Experimentally, BaYbCo4O7 (P31c) has a volume of 13.37 Å³/atom (diffraction).
Task: estimate the r²SCAN+U+rVV10 result for BaYbCo4O7 (Cc).
Answer: mean atomic volume 13 Å3/atom

Task: estimate the isotropic Eliashberg theory in r²SCAN result for Al9Ca5 (#166).
Answer: superconducting critical temperature Tc from the isotropic Eliashberg equations 0.0 K

Task: estimate the r²SCAN result for MgNi5Be4 (P4/mmm).
Answer: shear modulus 104 GPa and Young's modulus (Y) 257 GPa

Task: estimate the Boltzmann equation in r²SCAN+rVV10, with Hg's mass set to 65.4 result for SnHgAs2 (#122) (temperature: 300, mass of: Hg, mass: 65.4) (remark: without scattering by electrons).
Answer: average lattice thermal conductivity at 300 K (BTE, r2SCAN) with the atomic mass of one element changed 1.88 W/m·K, maximum directional κL at 300 K from the r2SCAN phonon Boltzmann transport equation with one element's mass modified 1.91 W/m·K, κ_lat along the lowest-conductivity axis (T = 300 K, BTE, r²SCAN, mass of one atomic species changed) 1.86 W/m·K, ratio of maximum to minimum directional lattice thermal conductivity at 300 K from the Boltzmann transport equation with r2SCAN and an altered atomic mass for one element 1.03, direction-averaged κL at 300 K without isotope scattering (r2SCAN phonon BTE, modified atomic mass for one element) 1.88 W/m·K and BTE-calculated LTC along the a axis at 300 K using r2SCAN with one element assigned a different mass 1.86 W/m·K

Q: What does HSEsol give for Sn3SrS4 (#166)?
A: The calculated band gap is 0.4 eV.

Q: What does r²SCAN give for Ag3MgSc4 (#47)?
A: The shear modulus is 34 GPa and the Young's modulus (Y) is 88 GPa.

Task: estimate the r²SCAN+rVV10 result for In3AsS3 (#160).
Answer: shear modulus 8 GPa and Young's modulus (Y) 22 GPa

Task: estimate the r²SCAN result for Sn2Pd8Ge (#123).
Answer: volumetric mass density 10.90 g/cm³, decomposition energy (negative if stable) 1 meV/atom, crystal binding energy relative to isolated atoms 4.43 eV/atom and D(EF) 0.17 per eV per atom

Task: estimate the r²SCAN, harmonic result for W3Si4 (I4/mmm).
Answer: min ω_opt(Γ) (r2SCAN, < 0 if imaginary) 131 1/cm, ω_max(Γ) (r2SCAN, no LO-TO splitting) 445 1/cm, softest cell-doubling zone-boundary phonon in r2SCAN (imaginary frequencies given as negative) 73 1/cm, r2SCAN imaginary soft-mode frequency (most negative value, 0 if none) 0 1/cm, maximum phonon wavenumber at the r2SCAN level 445 1/cm and mean vibrational frequency from the r²SCAN functional 264 1/cm

Q: What does r²SCAN give for SnRh (#198)?
A: The total magnetic moment per atom is 0.0 μ_B/atom.

Task: estimate the r²SCAN+rVV10 result for Si2Se (Cmcm).
Answer: total magnetic moment per atom 0.0 μ_B/atom

Task: estimate the r²SCAN result for Lu3LaS6 (20-1) (#11).
Answer: specific surface energy 0.7 J m-2

Q: What does GW (G0W0@r²SCAN) give for Sn2SeBr2 (#166) (start: r²SCAN)?
A: The calculated band gap is 1.5 eV.

Q: What does r²SCAN give for the (131) surface of Zr5NbC6 (C2/m)?
A: The specific surface energy is 1.6 J m-2.

Task: estimate the Boltzmann equation in r²SCAN+U result for Cu3K2Ge5O14 (#2) (remark: without scattering by spins).
Answer: κ_lat anisotropy ratio (max/min) at 300 K from BTE calculations using r2SCAN with a Hubbard U correction 2.45, lowest directional κL at 300 K (r2SCAN+U, phonon BTE) 1.28 W/m·K, average lattice thermal conductivity at 300 K from the Boltzmann transport equation with r2SCAN+U 2.26 W/m·K and average lattice thermal conductivity at 300 K for a grain size of 20 nm (r2SCAN+U) 1.45 W/m·K

Q: What does HSE06 give for In2MgO4 (#74)?
A: The calculated min. direct gap is 3.01 eV and the calculated energy gap including spin-orbit interaction is 3.01 eV.

Q: What does Boltzmann equation in r²SCAN give for In2GeTe (#122)?
A: The proportion of κL due to wave-like phonon tunnelling at 300 K (Boltzmann equation, r2SCAN) is 1.78 %, the lattice thermal conductivity anisotropy κ_max/κ_min at 300 K (r2SCAN) is 1.11, the smallest principal value of the lattice thermal conductivity tensor at 300 K calculated with the r²SCAN functional is 5.15 W/m·K, the r2SCAN average phonon linewidth-to-frequency ratio at 300 K is 1.0 % and the average lattice thermal conductivity at 300 K from the Boltzmann transport equation with r2SCAN is 5.51 W/m·K.

When HgMn (Pm-3m) is measured, the volume is 18.21 Å³/atom (diffraction).
Q: What does r²SCAN give for CsCl-type HgMn?
A: The mean atomic volume is 18 Å3/atom.

Task: estimate the HSE06 result for (C2H7ON4)(C2N3) (#15).
Answer: calculated band gap 5.5 eV

Q: What does PBEsol, with independent particles give for GaNiBa2 (#160) (gap: HSE06, wavelength: 193, period: 100, width: 30, height: 150)?
A: The index of refraction of the film at 193 nm is 1.11 and the Im(ñ) of the film at 193 nm is 1.28.

Q: What does r²SCAN give for Y8Ge5Sb (#82)?
A: The E_form is -1.0 eV/atom.

Measurements on GaSe (phase not stated) find a band gap of 2.13 eV (0 K).
Task: estimate the G0W0 with spin-orbit coupling result for γ′-GaSe.
Answer: calculated band gap 2.0 eV

Q: What does r²SCAN give for Nb8BaO14 (#55)?
A: The bulk modulus K is 192 GPa.

In the lab, K2C2O4 (Pbam) shows a volume of 14.35 Å³/atom (diffraction).
Q: What does r²SCAN give for K2C2O4 (#55)?
A: The mean atomic volume is 14 Å3/atom.

Q: What does strained cells' levels (r²SCAN, without spin-orbit coupling) give for HfLaSbO6 (#149)?
A: The deformation potential Ξ of the conduction band is 4.0 eV.

Task: estimate the r²SCAN, with independent particles result for Re7B3 (#186).
Answer: Im(ñ) of the film at 365 nm 3.01 and index of refraction of the film at 365 nm 3.34

Task: estimate the r²SCAN+rVV10 result for Al7GaO12 (#148).
Answer: mean atomic volume 9 Å3/atom

Task: estimate the r²SCAN+rVV10 result for Cd4TeS3 (P-43m).
Answer: volumetric mass density 5.13 g/cm³, decomposition energy (negative if stable) 33 meV/atom and crystal binding energy relative to isolated atoms 2.82 eV/atom

Q: What does PBEsol give for BiAgPd3 (#11)?
A: The shear modulus is 32 GPa and the Young's modulus (Y) is 90 GPa.

Q: What does r²SCAN give for BiRhBa (#62)?
A: The mean atomic volume is 27 Å3/atom.

Task: estimate the r²SCAN result for RuSr4O6 (#167).
Answer: total magnetic moment per atom 0.0 μ_B/atom

Q: What does r²SCAN give for Zn3Mo (#221)?
A: The current spin polarization (I_maj − I_min)/(I_maj + I_min) is 0.00 %, the smallest principal value of the plasma frequency tensor is 4.01 eV, the plasma frequency maximized over polarization directions is 4.01 eV, the resistivity × mean free path (ρλ) is 20.8 10⁻¹⁶ Ω m², the (ρλ)_min (best transport axis) is 20.8 10⁻¹⁶ Ω m² and the ρλ along the worst axis is 20.8 10⁻¹⁶ Ω m².